DFT-PBE run on BaMn₂As₂ (101) (space group I4/mmm, No. 139), film thickness 7.5 Å (remark: not the ground state) finished: mean distance to the nearest neighbour = 2.561 Å, distance between the film's outermost nuclei = 6.455 Å, shortest distance between two atoms = 2.346 Å
r²SCAN+D3(BJ) run on delta-GaSe finished: lattice constant a = 3.755 Å, lattice constant c = 32.08 Å, density = 5.042 g/cm³, mean distance to the nearest neighbour = 2.444 Å, mean spacing of the layers = 8.021 Å; vs experiment: a = 3.755, c = 31.99 Å (4-layer polytype, crystal structure determination); GaSe (hexagonal (lamellar)): density = 5.01 g/cm³
DFT-PBE run on chalcopyrite ZnSnAs2 (space group I-42d) (remark: doubtful: it includes the strain energy of another functional's geometry) finished: energy of formation = -0.18 eV/atom; vs experiment: formation enthalpy = -58.6 kJ/mol
DFT-PBEsol run on zincblende CdS (remark: doubtful) finished: mean electronic relative permittivity = 6.525, long-wavelength refractive index (mean over directions) = 2.554; vs experiment: electronic permittivity = 5.27 (zincblende), refractive index = 2.5 (hawleyite, at 589 nm)